Computed values

formula; symmetry; case; method; remark; result; measured
monoclinic AgCuAl2; P2/m, monoclinic; biaxial ε_∥ = -2.4%, (001) plane; DFT-PBE; -; "density of states at the Fermi level 0.321 states/eV per atom; mean Fermi velocity 9.111 10⁵ m/s; energy relative to the unstrained cell 6.144 meV/atom; mean in-plane stress, positive in tension -2.165 GPa"; -
triclinic CuMnO2; P-1, triclinic; biaxial ε_∥ = +3%, (001) plane; DFT-PBEsol; -; "lattice constant a 2.931 Å; lattice constant b 3.177 Å; lattice constant c 5.780 Å; density 5.363 g/cm³; mean distance to the nearest neighbour 1.844 Å; shortest distance from Mn to its first shell of neighbours 1.922 Å"; "CuMnO2 (triclinic distorted delafossite, C-1 setting, P-1): a = 5.575, b = 2.88, c = 5.893 Å (2 K, neutron powder diffraction, on the paper's own axes); unstrained CuMnO2 (crednerite, C2/m): density 5.34 g/cm³"
KCrSSe; R3m; -; DFT-PBE; -; "hole mass (harmonic mean over directions) 2.164 m_e; largest spin moment on one atom 2.993 μB"; -
hexagonal KGaGeO4; P6_3, hexagonal; -; WC; -; computed band gap 3.20 eV; -
orthorhombic ThAl; Cmcm, orthorhombic; under uniaxial strain of +3.6% in the [100] direction; DFT (r2SCAN); without LO-TO splitting; highest zone-center phonon 340 cm⁻¹; -
rhombohedral ZnSiN2 (zinc silicon nitride); R3m, rhombohedral; -; PBE+D3(BJ); -; bulk modulus 180 GPa; -
tetragonal Gd2NiIn8; P4/mmm, tetragonal; -; PBE+U; -; volume 23.9 Å³ per atom; -
rhombohedral Ba2LaTaO6; R-3, rhombohedral; -; PBE+U; -; computed band gap 3.66 eV; -
PbSnO2; P4mm; -2% uniaxial strain along [001]; PBE+D3(BJ); -; lowest optical phonon at the zone centre (negative if imaginary) 98.19 cm⁻¹; -
half-Heusler TiNiSi; -; uniaxially strained by +1.6% along [111], zero transverse strain; DFT-PBE; doubtful; static dielectric constant 28.6; -
orthorhombic Mg2PbSnS4; Cmmm, orthorhombic; -; DFT (r2SCAN); -; "density 4.718 g/cm³; mean distance to the nearest neighbour 2.787 Å; lattice constant a 7.945 Å; lattice constant b 11.22 Å; lattice constant c 3.971 Å; mean distance from the Mg site to its 6 nearest neighbours 2.807 Å"; -
orthorhombic PbNi2O3; Cmmm, orthorhombic; -; MACE-MPA-0 (machine-learned potential); doubtful: it relaxed to a cell whose proportions differ from the given one's by over 8%; volume 14.7 Å³ per atom; -
CuAu-ordered Ga0.5In0.5P; P-4m2, tetragonal; -; DFT (r2SCAN); doubtful: it includes the strain energy of another functional's geometry; formation energy -0.42 eV per atom; -
TaMo5N6; C2/m; +1.2% uniaxial strain along [010]; PET-MAD-S 1.6 (machine-learned potential); -; "energy relative to the unstrained cell 1.244 meV/atom; uniaxial stress, positive in tension 3.371 GPa"; -
rhombohedral Mg4Zn3O7; R3m, rhombohedral; pressurized to 8 GPa; PBEsol+D3; -; computed band gap 2.51 eV; -
SiBr4; P21/c; +0.75% uniaxial strain along [001]; rev-vdW-DF2; -; volume 32.8 Å³ per atom; unstrained SiBr4 (P21/c): volume 33.91 Å³/atom (147 K, diffraction)
tetragonal CsKHCl; P4mm, tetragonal; under uniaxial strain of +1.2% in the [001] direction; GW (G0W0 from PBE); -; computed smallest direct gap 5.595 eV; -
Ca2SnGeF8; P4mm; at 4 GPa; r2SCAN+rVV10; -; computed band gap 3.80 eV; -
rhombohedral MgScAlO4; R3m, rhombohedral; pressurized to 2 GPa; DFT-PBEsol; without LO-TO splitting; highest zone-center phonon 730 cm⁻¹; MgScAlO4 (alloy, R-3m) at ambient pressure: highest zone-centre phonon 840 cm⁻¹ (polarised Raman scattering)
α-germanium(II) selenide; -; under uniaxial strain of +0.75% in the [001] direction; rSCAN; -; hole mass (harmonic mean over directions) 1.038 m_e; -
tetragonal Y3Si6N11; P4bm, tetragonal; biaxial ε_∥ = +1.5%, (001) plane; DFT (r2SCAN); -; "lattice constant a 10.05 Å; lattice constant c 4.824 Å; density 4.020 g/cm³; mean distance to the nearest neighbour 1.820 Å; shortest distance from Si to its first shell of neighbours 1.688 Å; longest distance from Si to its first shell of neighbours 1.758 Å"; -
HfSiC2; P63mc; -; DFT-PBEsol; -; computed smallest direct gap 0.993 eV; -
AlB3N4; P-43m; -; rSCAN; -; formation energy -1.15 eV per atom; -
RbGaCuN2; P-4m2; -; DFT-PBE; -; volume 18.3 Å³ per atom; -
B2 PtAl; Pm-3m, cubic; -; DFT-PBEsol; -; bulk modulus 203 GPa; -
TaS2 (tantalum disulphide); -; 2D sheet, isotropic in-plane strain of -1.6%; DFT (LDA); -; computed band gap 0.00 eV; -
rhombohedral KNiP3O9; R3, rhombohedral; -; DFT (r2SCAN); -; largest spin moment on one atom 1.750 μB; -
orthorhombic ordered W0.5Mo0.5; Cmmm, orthorhombic; -; DFT (LDA); -; "density of states within about 0.2 eV of the Fermi level 0.550 states/eV per atom; mean Fermi velocity 7.618 10⁵ m/s"; -
anatase hafnium(IV) oxide; -; shear strain of +2.4% between the [110] and [001] directions; HSE06@PBE; -; computed smallest direct gap 6.576 eV; unstrained HfO2 (monoclinic, P21/c): smallest direct gap 5.61 eV (powder, 300 K, diffuse reflectance)
Ga3As3H2; -; sheet, on the lattice of Ga3P3H2; DFT-PBEsol; -; "height between the outermost atoms 10.64 Å; mean distance from the As site to its first shell of neighbours 2.116 Å"; -
tetragonal Zr4Cr2C3N3; P4mm, tetragonal; without spin polarization; DFT-PBE; -; "density of states within about 0.4 eV of the Fermi level 0.725 states/eV per atom; energy relative to the ferromagnetic start 415.9 meV per Cr atom"; -
trigonal Hf3VS8; P-3m1, trigonal; biaxial ε_∥ = -2%, (0001) plane; LDA+U; -; magnetic moment 0.10 μB per atom; -